Calculated properties

When Ga4SnSb2Te in I-4 is calculated with HSE06, the calculated least direct gap is 0.70 eV.
We ran HSE06 on ZnAuB4C16N16 in C2/m and found that its calculated least direct gap is 2.94 eV.
When ordered In1.5Al0.5O3 in R-3 is calculated with HSE06, the calculated least direct gap is 3.53 eV, the calculated band gap with spin-orbit coupling is 3.38 eV, the density is 6.60 g/cm³ and the energy above competing phases is 26 meV/atom.
When Ba2NiUO6 in Fm-3m is calculated with r2SCAN, the calculated least direct gap is 1.37 eV.
We ran HSE06 on MgTeO4 in P2/c and found that its calculated least direct gap is 3.73 eV and its calculated band gap with spin-orbit coupling is 3.62 eV.
When La4Se7S in P1 is calculated with HSE06, the calculated least direct gap is 1.30 eV.
When Ba6Ga2O8(O2) in I4/m is calculated with r2SCAN, the calculated least direct gap is 3.14 eV.
When Cu(CO)(HSO4) in P21/c is calculated with HSE06, the calculated least direct gap is 5.24 eV.
When K2VS2F in P-3m1 is calculated with HSE06, the calculated least direct gap is 2.17 eV.
When ordered Mg0.4Cd0.6Se in Cmc2_1 is calculated with HSE06, the calculated least direct gap is 2.35 eV, the density is 4.65 g/cm³ and the energy above competing phases is 2 meV/atom.
When HgSnF6 in R-3 is calculated with HSE06, the calculated least direct gap is 4.52 eV and the calculated band gap with spin-orbit coupling is 4.38 eV.
We ran HSE06 on Tl2Te3 (dithallium tritelluride) in Cc and found that its calculated least direct gap is 1.16 eV and its calculated band gap with spin-orbit coupling is 0.53 eV. As measured, Tl2Te3 (C2/c) has a band gap of 0.7 eV and a band gap of 0.68 eV.